Computed values

In₂AuNa₃ [Fd3̄m, #227] | r2SCAN | atomic volume: 25.7 Å^3/atom; vs experimental value: volume = 25.82 Å³/atom (293 K, diffraction)
C14H15IO4S [P-1] | r²SCAN+rVV10 | atomic volume: 10.2 Å^3/atom
AcSrAsSe [R3m, #160] | r²SCAN+rVV10 | splitting of the top two valence bands: 0.00 eV
CaPd3O6 [Cmmm] | r2SCAN | E_above_hull: 0.0 meV/atom | cohesive energy of the solid: 4.30 eV atom⁻¹ | volumetric mass density: 6.50 g/cc
PtPdBa₂ [P2₁/m, #11] | r2SCAN | plasma energy: 1.58 eV | root mean square (RMS) electron velocity on the Fermi surface: 4.50 ×10⁵ m/s | bulk resistivity × electron mean free path: 94.5 ×10⁻¹⁶ Ω m² | ω_p,min: 1.26 eV | ω_p,max: 1.95 eV | best-axis ρλ: 61.8 ×10⁻¹⁶ Ω m²
Al₂AuCu₅ [Pbam, #55] | r2SCAN | formation energy: -0.20 eV atom⁻¹
GaCuPd₂Sc₄ [R3̄m, #166] | r2SCAN | avg. Bader charge (Sc): 1.54 e | avg. Bader charge (Pd): -1.82 e | avg. Bader charge (Cu): -1.28 e | avg. Bader charge (Ga): -1.25 e
SbNSe [P2₁/c, #14] | r²SCAN+rVV10 | electron band mass: 0.79 m_e